Simulation summary

AlCd3Pt3As (Pmm2) was studied in DFT-PBEsol, where its V/N equals 17.0 Å³/atom.
Within PET-OMat-S (machine-learned potential), tetragonal copper(I) sulfide (-0.5% [110] uniaxial strain) is found to have a V/N of 14.8 Å³/atom. In experiments on unstrained Cu2S (P43212), the volume is 15.02 Å³/atom (diffraction).
B2 OsHf (ε_biax = -2% in the (111) plane) was studied in rev-vdW-DF2, where its V/N equals 16.5 Å³/atom. As measured, unstrained OsHf (Pm-3m) has a volume of 16.99 Å³/atom (diffraction).
Within DFT (LDA), TaRuO4 (Cmmm) is found to have a V/N of 10.9 Å³/atom.